rock-salt NaCl (space group Fm-3m) by GGA-PBEsol → hole mass (harmonic mean over directions) 1.241 m_e, shear modulus (Hill average) 15.63 GPa, Young's modulus (Hill average) 39.28 GPa, elastic constant C11 57.67 GPa, elastic constant C12 11.54 GPa, elastic constant C44 11.99 GPa; vs observed: shear modulus = 15.3 GPa (halite), Young's modulus = 42 GPa (single crystal, whisker, along its axis), C11 = 48.6 GPa (NaCl type, single crystal), C12 = 12.8 GPa (halite, single crystal, 298 K), C44 = 12.8 GPa (293 K)
zinc blende cadmium monosulfide (space group F-43m) by HSE06 hybrid DFT → computed band gap 2.2 eV; vs observed: band gap = 2.42 eV (sphalerite, 298 K)
hexagonal beryllium (Be) (space group P6$_3$/mmc) by GGA-PBEsol → bulk modulus 124 GPa; vs observed: bulk modulus = 115 GPa (hcp, powder, 300 K, X-ray diffraction under compression)
c-boron monophosphide, -2.4% [111] uniaxial strain by PBE0 → computed smallest direct gap 4.802 eV; vs observed: BP (F-43m): smallest direct gap = 4.25 eV (film, photo- and electroreflectance)
B19 AuCd by AM05 → density of states within about 0.4 eV of the Fermi level 0.252 states/eV per atom
alpha-Sn (space group Fd-3m) by AM05 → volume 35 Å³/atom; vs observed: volume = 34.19 Å³/atom (diffraction)
trigonal ZnH$_2$O$_2$ (space group P-3m1) by HSE06@PBE → computed smallest direct gap 4.922 eV
tetragonal rhodium(IV) oxide (RhO$_2$) (space group P4$_2$/mnm), -3% (110) biaxial strain by GGA-PBE → volume 10 Å³/atom
K2PdBr4 (space group P4/mmm) by r2SCAN meta-GGA → volume 34 Å³/atom; vs observed: volume = 33.79 Å³/atom (diffraction)
rhombohedral SrHgO$_2$ (space group R-3m), -1.5% (0001) biaxial strain by r2SCAN meta-GGA → computed band gap 2.7 eV
cristobalite-type boron arsenate, P = 3 GPa by GGA-PBE (remark: doubtful) → hole mass (harmonic mean over directions) 2.337 m_e
Rb3As (space group P63/mmc) by GGA-PBEsol → shear modulus (Hill average) 4.94 GPa, Young's modulus (Hill average) 13.04 GPa, elastic constant C11 19.54 GPa, elastic constant C12 12.19 GPa, elastic constant C13 4.36 GPa, elastic constant C33 27.58 GPa
trigonal InAl$_2$PAs$_2$ (space group P3m1) by GW (G0W0@PBE) → computed band gap 1.4 eV
rhombohedral ZrSiC$_2$ (space group R3m) by mBJ → hole mass (harmonic mean over directions) 0.778 m_e
vacancy-ordered double perovskite cesium hexaiodoplatinate(IV) by r2SCAN meta-GGA → Poisson's ratio (Hill average) 0.264, longitudinal speed of sound in a polycrystal 1.856 km/s, transverse speed of sound in a polycrystal 1.051 km/s, elastic Debye temperature 99.30 K
CsCl-type PdCu by CHGNet 0.3.0 (machine-learned potential) → volume 14 Å³/atom; vs observed: volume = 13.34 Å³/atom (diffraction)
BaSb2O6 (space group P-31m) by GGA-PBEsol → elastic constant C33 103.2 GPa, elastic constant C44 34.64 GPa, Poisson's ratio (Hill average) 0.306, longitudinal speed of sound in a polycrystal 5.164 km/s, transverse speed of sound in a polycrystal 2.728 km/s, elastic Debye temperature 362.2 K
CsHgBr3 (space group Pm-3m) by r2SCAN meta-GGA → formation energy -1.3 eV/atom
LiMgN (space group F-43m) by GGA-PBEsol (remark: without LO-TO splitting) → highest zone-center phonon frequency 494 cm-1
Mg2NiAgSb2 (space group P-4m2) by PET-OMAD-S (machine-learned potential) → volume 20 Å³/atom
zinc-blende InP (space group F-43m) by DFT-LDA → volume 25 Å³/atom; vs observed: volume = 25.27 Å³/atom (diffraction)
cubic VZn$_3$ (space group Pm-3m), P = 2 GPa by GGA-PBEsol → elastic constant C44 103.8 GPa, Poisson's ratio (Hill average) 0.269, longitudinal speed of sound in a polycrystal 5.654 km/s, transverse speed of sound in a polycrystal 3.176 km/s, elastic Debye temperature 445.7 K
rhombohedral MgSiS$_3$ (space group R-3) by DFT-LDA → volume 17 Å³/atom
otavite (CdCO3) (space group R-3c) by GGA-PBE → volume 12 Å³/atom; vs observed: volume = 11.39 Å³/atom (diffraction)